Calculated properties

We ran HSE06+D3(BJ)-ATM on ordered Ga0.25Al0.75N (Pm) (+3.6% shear strain between [100] and [010]) and found that its theoretical smallest direct gap is 4.816 eV. In the lab, Ga0.25Al0.75N (alloy, P63mc) shows a band gap of 5.2 eV (film, doped, 295 K, photoluminescence).

We ran HSE06@PBE on CsInO2 (P6_3/mmc) (at 16 GPa) and found that its theoretical smallest direct gap is 4.285 eV.

We ran PBE0+D3(BJ) on HfPtS4 (P2/m) (+1.6% biaxial strain in the (001) plane) and found that its theoretical smallest direct gap is 2.550 eV.

When ordered Zr0.5Ti0.5S2 (P-4m2) is calculated with HSE06, the theoretical smallest direct gap is 1.122 eV.

When YNbO4 (I-4m2) is calculated with HSE06@PBE, the theoretical smallest direct gap is 4.324 eV. Experiment gives YNbO4 (C2/c) a band gap of 4.1 eV (powder, absorption edge and luminescence excitation).

When O6SnSr2Ti (I4/m) is calculated with r2SCAN+rVV10, the theoretical smallest direct gap is 3.586 eV.

When a sheet of Sn2NBr (+0.8% uniaxial strain in its plane, at right angles to a shortest lattice vector) is calculated with WC, the theoretical smallest direct gap is 0.751 eV.

We ran WC on t-hafnia and found that its theoretical smallest direct gap is 4.644 eV. When HfO2 (phase not stated) is measured, the smallest direct gap is 5.9 eV.

When rock-salt sodium bromide (Fm-3m) (-3.6% biaxial strain in the (001) plane) is calculated with PBE+D3(BJ), the theoretical smallest direct gap is 4.388 eV. When unstrained NaBr (NaCl structure, Fm-3m) is measured, the band gap is 7.5 eV.

We ran HSE06@PBE on ordered In0.5Al0.5YN2 (P-4m2) (+1% uniaxial strain along [100], other dimensions held) and found that its theoretical smallest direct gap is 1.780 eV.

We ran PBEsol on GeHf3O8 (Cmmm) (at 12 GPa) and found that its theoretical smallest direct gap is 1.489 eV.

We ran PBE on 2H delafossite copper gallium oxide (+0.8% biaxial strain in the (0001) plane) and found that its theoretical smallest direct gap is 1.403 eV. In the lab, CuGaO2 (Pna21) shows an optical gap of 1.47 eV (at an unstated temperature, by diffuse reflectance, on a powder).